r²SCAN predicts that Li2EuGeS4 [I-42m, tetragonal] has a largest on-site spin moment of 6.911 μB.
vdW-DF-cx predicts that SrMoF6 [C2, monoclinic] has a largest on-site spin moment of 1.627 μB.
r2SCAN+rVV10 predicts that Cr4NiGaS8 [I-4m2, tetragonal] has a largest on-site spin moment of 2.871 μB.
r2SCAN+SOC predicts that LiPrGe [P-62m, hexagonal] has a largest on-site spin moment of 1.905 μB and a maximum absolute m_orb over all atomic sites of 0.427 μB.
DD-RSH-CAM gives the neutral V_As defect (site 3 of 3) in ordered Ga0.2Al0.8P0.4As0.6 [R3m, rhombohedral] (70 atoms/cell) a largest on-site spin moment of 0.086 μB.
HSE gives FePt4Zn [P4/mmm, tetragonal] (remark: doubtful: the cells may be in different spin or electronic states, so their differences needn't come from the stated change) a largest on-site spin moment of 3.669 μB.
r²SCAN predicts that SrV4O10 [P-1] has a largest on-site spin moment of 0.620 μB.
r²SCAN gives RuInO4(001) surface [P2/c, monoclinic] (5.2-Å-thick slab) (remark: not the ground state) a largest on-site spin moment of 0.535 μB.
r2SCAN+D4 predicts that the neutral V_P defect (site 1 of 7) in InGa4Al2P7 [R3m, rhombohedral] (42 atoms/cell) has a largest on-site spin moment of 0.098 μB.
GGA-PBEsol predicts that BaFe2F8 [C2, monoclinic] has a largest on-site spin moment of 3.923 μB.
GGA-PBEsol predicts that Cs3MnF7 [P4/mbm, tetragonal] has a largest on-site spin moment of 2.488 μB.
PBEsol+U predicts that spinel nickel germanate has a largest on-site spin moment of 1.792 μB. Experimentally, Ni2GeO4 (Fd-3m) has an ordered moment of 2.2 μB (cubic, for Ni, 4.2 K).
WC gives KNiRhCl6 [P312] a largest on-site spin moment of 1.423 μB.
TM gives VNbW2O10 [P4mm, tetragonal] a largest on-site spin moment of 0.802 μB.
r2SCAN+rVV10 gives LiCoSO4F [P-1] a largest on-site spin moment of 2.669 μB.
GGA-PBEsol gives CaInVF6 [P312, trigonal] a largest on-site spin moment of 1.606 μB.
AM05 gives Ni2Mo3O8 [P63mc] a largest on-site spin moment of 1.484 μB. In experiments on it, the ordered moment is 1.47 μB (hexagonal, polar honeycomb M2Mo3O8 type, single crystal, for Ni, 2 K, single-crystal neutron diffraction).
r²SCAN predicts that CrBO4 [I-4, tetragonal] has a largest on-site spin moment of 1.053 μB.
r²SCAN gives the Hf_Ca defect in powellite (calcium molybdate) (substitution level 1/4) (remark: doubtful: the result may have an error that comes from the set-up or the analysis) a largest on-site spin moment of 0.473 μB.
r²SCAN predicts that MnAg3S4(100) surface [I-42m, tetragonal] (5.6-Å-thick slab) has a largest on-site spin moment of 2.602 μB.
r²SCAN predicts that the Zn_Ge defect in YbFe2Ge2 [I4/mmm, tetragonal] (substitution level 1/10) has a largest on-site spin moment of 2.743 μB.
HSE gives the Sn_Nb defect in Sr2AlNbO6 (strontium aluminum niobate) [Fm-3m, cubic] (substitution level 1/4) (remark: doubtful) a largest on-site spin moment of 0.070 μB.
GGA-PBEsol gives the C_N defect in ordered Sr2NBr0.5I0.5 [R-3m, rhombohedral] (substitution level 1/8) (remark: doubtful: differences from other cells or methods may come from unequal k-meshes, smearings or other settings) a largest on-site spin moment of 0.612 μB.
GGA-PBEsol gives the neutral V_Cu defect in CuFe2S3 [Pnma, orthorhombic] (24 atoms/cell) (remark: doubtful) a largest on-site spin moment of 0.394 μB.